DFT results

compound & space group & functional & lowest ω_opt(Γ) (< 0 if imaginary) [1/cm] & orientationally averaged electronic relative permittivity εr,∞ & mean long-wavelength refractive index & linear birefringence (e-ray index minus o-ray index) & experimental value \\
\hline
ScN & R3m & r²SCAN & 88.42 & 6.062 & 2.462 & 0.046 & ScN (Fm-3m): electronic permittivity 8.3 (film, spectroscopic ellipsometry), refractive index 2.46 \\